{"formula": "HfNbSi2C4", "sg": "P3m1", "case": "-1.5% biaxial strain in the (0001) plane", "xc": "r2SCAN", "a [Å]": 3.223, "cell length c [Å]": 11.04, "density [g/cm³]": 6.280, "avg. NN distance rNN [Å]": 1.966, "minimum first-shell distance around C [Å]": 1.879, "d_max from C to its first coordination shell [Å]": 2.079}
{"formula": "Hf2S3Se", "sg": "Pm", "case": "-1.5% biaxial strain in the (100) plane", "xc": "HSE06+D3", "calculated bandgap [eV]": 1.30}
{"formula": "AuGaSn", "sg": "F-43m", "xc": "MS-B86bl", "mean atomic volume [Å³/atom]": 21.9}
{"formula": "ScSbNi2O6", "sg": "R3", "case": "-1.5% biaxial strain in the (11-20) plane, other dimensions held", "xc": "EV93", "remark": "not the ground state", "largest atomic spin magnetic moment [μB]": 1.602, "experiment": "unstrained ScSbNi2O6 (R3): ordered moment = 1.72 μB (for Ni, 4 K, neutron powder diffraction)"}
{"formula": "VCa5O6", "sg": "#12", "case": "+1% uniaxial strain parallel to [010]", "xc": "PBEsol", "remark": "not the ground state", "magnetization M [μ_B/atom]": 0.25}
{"formula": "PtCo3GeSi3", "sg": "#146", "case": "in the Co3NiGeSi3 lattice", "xc": "r2SCAN+rVV10", "N(E) within ~0.2 eV of EF [states/eV per atom]": 0.405}
{"formula": "GaInMg4As2N8", "sg": "#6", "xc": "r2SCAN", "⟨dNN⟩ (As site, 4-fold coordination) [Å]": 1.808}
{"formula": "CaTa2O6", "sg": "C2/m", "xc": "SevenNet-l3i5 (machine-learned potential)", "E_f [eV per atom]": -2.99}
{"formula": "AlIn2P2As", "sg": "#119", "case": "biaxially strained by -1.6% in the (001) plane", "xc": "PBEsol", "minimum optical phonon frequency ω_min at the Γ point (imaginary modes negative) [1/cm]": 50.49, "Tr(κL)/3 at 300 K [W/(m K)]": 17.81, "κph(300 K) perpendicular to the c axis [W/(m K)]": 20.31, "average κL at 300 K (isotopically pure) [W/(m K)]": 17.84}
{"formula": "Mn3VNb2", "sg": "#123", "case": "(110) plane strained biaxially by +3%, remaining dimensions unchanged", "xc": "HSE06", "minimum optical phonon frequency ω_min at the Γ point (imaginary modes negative) [1/cm]": 105.9}
{"formula": "Pd2Ti2GeSi", "sg": "#160", "case": "(0001) plane strained biaxially by +2.4%, remaining dimensions unchanged", "xc": "HSEsol", "calculated minimum direct energy gap [eV]": 1.556}
{"formula": "Zr6AgIn", "sg": "Pm-3", "xc": "HSE06", "calculated bandgap [eV]": 0.00}
{"formula": "SNF", "sg": "P-421c", "case": "at 1 GPa", "xc": "rVV10", "mean atomic volume [Å³/atom]": 13.9}
{"formula": "Sc2Ru3Sn", "sg": "P-3m1", "xc": "PET-OMat-S (machine-learned potential)", "C44 [GPa]": 75.50, "Voigt-Reuss-Hill Poisson ratio ν_VRH": 0.303, "vL (polycrystal) [km/s]": 5.369, "transverse sound velocity vt of the polycrystalline aggregate [km/s]": 2.853, "Debye temperature (elastic) [K]": 372.3}
{"formula": "GaMn5", "sg": "#65", "xc": "MACE-MPA-0 (machine-learned potential)", "remark": "doubtful: it relaxed to a cell whose proportions differ from the given one's by over 8%", "E_f [eV per atom]": -0.07}
{"formula": "GaIn5As2Sb4", "sg": "#5", "case": "biaxially strained by +4.5% in the (001) plane", "xc": "r2SCAN", "minimum optical phonon frequency ω_min at the Γ point (imaginary modes negative) [1/cm]": 45.40}
{"formula": "KBa2SbO", "sg": "P4/mmm", "xc": "MS1", "E_f [eV per atom]": -1.57}
{"formula": "Cu2Mg2Eu3P4", "sg": "#164", "xc": "PBEsol", "remark": "without LO-TO splitting", "maximum zone-center phonon frequency (no LO-TO splitting) [1/cm]": 360}
{"formula": "HgCd2Mg2SeTe4", "sg": "#8", "case": "(010) plane strained biaxially by -3%, remaining dimensions unchanged", "xc": "PBEsol", "minimum optical phonon frequency ω_min at the Γ point (imaginary modes negative) [1/cm]": 17.70}
{"formula": "CoAlB", "sg": "#129", "xc": "AM05", "N(E) within ~0.2 eV of EF [states/eV per atom]": 0.429}
{"formula": "GaInPdBa", "sg": "#160", "xc": "WC", "N(E) within ~0.2 eV of EF [states/eV per atom]": 0.707, "average electron speed at the Fermi level [10⁵ m/s]": 4.353}
{"formula": "Ni2Pt2Mo", "sg": "#12", "xc": "PBEsol", "N(E) within ~0.2 eV of EF [states/eV per atom]": 0.862, "isotropic shear modulus μ (Hill approximation) [GPa]": 111.5, "aggregate Young's modulus Y (VRH) [GPa]": 294.6, "Voigt-Reuss-Hill Poisson ratio ν_VRH": 0.321, "vL (polycrystal) [km/s]": 5.279, "transverse sound velocity vt of the polycrystalline aggregate [km/s]": 2.708}
{"formula": "LiI (lithium iodide)", "sg": "#164", "case": "+0.5% uniaxial strain parallel to [1-100]", "xc": "HSE06+D3", "minimum optical phonon frequency ω_min at the Γ point (imaginary modes negative) [1/cm]": 44.48}
{"formula": "YTlS2", "sg": "C2/m", "xc": "PBE0@PBE", "calculated bandgap [eV]": 2.75}